According to r2SCAN, BaC6 (P63/mmc) has a total magnetic moment per atom of 0.0 μB per atom.
At the r2SCAN level, Ti2Ga2O7 (C2/m, no. 12) shows a total magnetic moment per atom of 0.0 μB per atom.
According to r2SCAN, BeGeN2 (Pmc21, no. 26) has a total magnetic moment per atom of 0.0 μB per atom.
At the r2SCAN level, δ-MoN (P63mc) shows a total magnetic moment per atom of 0.0 μB per atom.
At the r2SCAN level, Zr3SiB5 (P-62m, no. 189) shows a total magnetic moment per atom of 0.0 μB per atom.
At the r2SCAN level, TlInTeO6 (P321) shows a total magnetic moment per atom of 0.0 μB per atom.
At the r2SCAN level, In2Rh2RuHf (P4mm, no. 99) shows a total magnetic moment per atom of 0.0 μB per atom.
According to r2SCAN, D023 Al3Hf has a total magnetic moment per atom of 0.0 μB per atom.
According to r2SCAN, TiZr3Hf5 (P63/mcm, no. 193) has a total magnetic moment per atom of 0.0 μB per atom.
At the LDA level, Be2OsNi2Pa (Cmmm, no. 65) shows a total magnetic moment per atom of 0.0 μB per atom.
According to r2SCAN, MnB (Cmcm, no. 63) has a total magnetic moment per atom of 1.0 μB per atom. As measured, it has a saturation moment per atom of 0.77 μB (10 K, vibrating-sample magnetometry).
At the r2SCAN level, TaV8Zn3Ga2C4 (P-6m2) shows a total magnetic moment per atom of 0.0 μB per atom.
At the r2SCAN level, TaB (Cmcm, no. 63) shows a total magnetic moment per atom of 0.0 μB per atom.
At the r2SCAN+rVV10 level, Ta6C2N (P-31m, no. 162) shows a total magnetic moment per atom of 0.0 μB per atom.
At the PBEsol level, Y3P (P63/mmc, no. 194) (remark: the magnetic order is undecided) shows a total magnetic moment per atom of 0.2 μB per atom.
At the r2SCAN level, Ta2SnY2PbO12 (P2/c, no. 13) shows a total magnetic moment per atom of 0.0 μB per atom.